Crystal  Space group  System  experiment  Theory  Remark  V/N [Å³/atom]
Ni5AuZn6  Pmmm  -  -  SevenNet-0 (machine-learned potential)  doubtful: it relaxed to a cell whose proportions differ from the given one's by over 8%  12.8
MgZn5O6  P31m  +1% biaxial strain in the (10-10) plane  -  DFT-PBEsol  -  12.0
ZrPtS2Se2  P3m1  -  -  PBE+D3(BJ)  -  21.5
Si3Ge5  Pmm2  (100) biaxial strain, ε = +1.5%  -  GFN1-xTB (tight binding)  -  23.9
CrB-type ThIr  -  -  -  r²SCAN+SOC  -  23.4
Si9Ge3N16  P1  -  -  DFT-PBE  -  11.2
InGa3Sb4  P3m1  -  -  PBEsol+D3(BJ)  -  28.9
Pb2Sn2TeSSe2  P4/mmm  -0.75% biaxial strain in the (100) plane  -  PET-OMat-S (machine-learned potential)  -  29.4
LaLuO3  R-3c  -  -  DFT-PBE  -  15.1
AgY2Ge2  P4/mbm  -  -  DFT-PBE  -  21.9
CdZn4S5  R3m  -  -  DFT-PBEsol  -  20.3
InGa3O6  Cm  (001) biaxial strain, ε = +1.5%  -  SevenNet-0 (machine-learned potential)  -  12.1
InGa2AlSb4  Pmm2  -  -  DFT-PBEsol  -  30.2
PtNi3Al4  Pm  +1% [010] uniaxial strain  -  DFT-PBE  -  13.1
AlNbO4  P-4m2  -  -  MACE-MPA-0 (machine-learned potential)  -  10.2
CoI2  P4/mmm  -  -  PBE+D3(BJ)  not the ground state; doubtful  35.8
B1 InN  -  (001) biaxial strain, ε = -2.25%  unstrained InN (P63mc): volume 15.39 Å³/atom (diffraction)  MACE-MPA-0 (machine-learned potential)  -  12.6
W3ReO12  Pmm2  -  -  DFT-r2SCAN  -  13.7
FeGeSi  Cmmm  -  -  PET-OMat-S (machine-learned potential)  -  13.5
AlGaPAs  Pmc21  -  -  PET-MAD-S 1.6 (machine-learned potential)  -  21.6
zinc-blende AlN  -  (111) biaxial strain, ε = +1%  unstrained AlN (P63mc): volume 10.43 Å³/atom (diffraction)  MACE-MPA-0+D3(BJ) (machine-learned potential)  -  10.7
Hf3ZrS8  P-3m1  -  -  rVV10  -  22.8
NbZrSi2O8  I-4m2  +1.2% [001] uniaxial strain  -  DFT-PBEsol  -  10.8
MoPt5  Cm  -  -  MEAM (force field)  -  14.9